enargite-type Cu3SbS4, element: Cu / a learned potential, harmonic, on a structure that the potential relaxed and DFT didn't / lowest optical phonon at Γ (negative if imaginary) by a learned potential: 53 cm⁻¹ / highest phonon at Γ without the LO shift by a learned potential: 372 cm⁻¹ / lowest phonon among the waves that double the cell (negative if imaginary) by a learned potential: 43 cm⁻¹ / most imaginary phonon (negative, or 0 if there is none) by a learned potential: 0 cm⁻¹ / top of the phonon spectrum by a learned potential: 381 cm⁻¹ / mean phonon frequency by a learned potential: 197 cm⁻¹ [experiment: Cu3SbS4 (I-42m): highest zone-centre phonon = 340 cm⁻¹ (nanostructure, micro-Raman)]
Tl2ZnBr4 [Ibam] / r2SCAN+rVV10 / formation energy: -0.97 eV per atom
Cu2Be3Se4 [C2] / r2SCAN meta-GGA / net magnetic moment: 0.00 μB per atom
ordered Ba0.25Ca0.75O [I4/mmm] / HSE06 hybrid DFT / volume: 15.9 Å³ per atom
KTiF5 [I212121] / DFT (PBEsol) / volume: 15.7 Å³ per atom
Sr2ScSbO6 [C2/m] / HSE06 hybrid DFT / calculated least direct gap: 5.68 eV / density: 5.61 g/cm³ / energy above competing phases: -97 meV/atom [experiment: Sr2ScSbO6 (tetragonal): density = 5.49 g/cm³]
α-formamidinium tin triiodide [Amm2] / r2SCAN meta-GGA / density: 3.51 g/cm³ / energy above competing phases: 58 meV/atom / cohesive energy: 3.35 eV/atom
Ba6NiCd2 [I4/m] / r2SCAN meta-GGA / net magnetic moment: 0.09 μB per atom
ZrRh2 [Fd-3m] / r2SCAN meta-GGA / volume: 16.4 Å³ per atom
CoMoCl5 [C2/m] / DFT (PBE) / density: 2.72 g/cm³ / energy above competing phases: 20 meV/atom / cohesive energy: 3.43 eV/atom
LaAgO2 [P63/mmc] / r2SCANh / net magnetic moment: 0.00 μB per atom
Cs2CaCl4 [I4/mmm] / r2SCAN0 / formation energy: -2.56 eV per atom
TlLuS2 [R-3m] / r2SCAN+rVV10 / formation energy: -1.69 eV per atom
GdMg3Rh5B [P2/m] / r2SCAN meta-GGA / calculated band gap: 0.00 eV
Fe4Co3Si [Im-3m] / r2SCAN meta-GGA / net magnetic moment: 2.03 μB per atom
LiAlSiO4 [Pc] / r2SCAN, of the electrons alone, at long wavelengths / refractive index: 1.567 / birefringence: 0.014 [experiment: LiAlSiO4 (eucryptite): size of the birefringence = 0.014 (at 589 nm); LiAlSiO4 (α-eucryptite): refractive index = 1.572 (single crystal, at 589 nm, single value)]
Ba4Nb2O9 [P-3m1] / r2SCAN meta-GGA / formation energy: -3.12 eV per atom
NaMgNbO4 [Imma] / r2SCAN meta-GGA / net magnetic moment: 0.00 μB per atom
KEuPt2P2 [P-3m1] / r2SCAN meta-GGA / formation energy: -0.98 eV per atom
YNi3B2 [P6/mmm] / r2SCAN meta-GGA / net magnetic moment: 0.00 μB per atom
manganese sulphate (MnSO4) [Cmcm] / r2SCAN+rVV10 / volume: 11.8 Å³ per atom [experiment: volume = 12.09 Å³/atom (diffraction)]
Ni4PdPt [C2/m] / r2SCAN meta-GGA / formation energy: -0.02 eV per atom
Cu2CdSiSe4 [I-4] / HSEsol / calculated least direct gap: 1.71 eV / density: 5.50 g/cm³ / energy above competing phases: 18 meV/atom
rubidium tetrabromoaurate(III) (RbAuBr4) [P21/c] / HSE06+D3 / volume: 32.1 Å³ per atom [experiment: volume = 33.87 Å³/atom (diffraction)]
cubic double perovskite strontium aluminum tantalate / DFT (PBE) / bulk modulus: 169 GPa
Mn5Bi2Se2 [P-3m1] / r2SCAN+rVV10 / formation energy: -0.29 eV per atom
LuAgSe2 [R-3m] / r2SCAN+rVV10 / formation energy: -1.33 eV per atom
Th6Tl2C [Fm-3m] / r2SCAN+rVV10 / formation energy: -0.15 eV per atom
Sr4Sn3VO12 [P21/c] / r2SCAN+U / volume: 12.9 Å³ per atom
Fe2HfAl [Fm-3m], no spin / r2SCAN meta-GGA / density: 9.89 g/cm³ / cohesive energy: 4.95 eV/atom / states at Fermi level: 1.55 per eV per atom
cesium trichlorocobaltate(II) (CsCoCl3) [Pm-3m], element: Co / PBEsol+U+V / mean U by linear response: 6.51 eV / mean V to the ligands by linear response: 0.38 eV / d share of the valence-band top by PBEsol+U+V: 1 %
EuSO4 [P4/n] / r2SCAN+rVV10 / largest atomic moment: 6.80 μB / magnetisation: 1.10 T / lead of parallel spins over the best other order: 1 meV per magnetic atom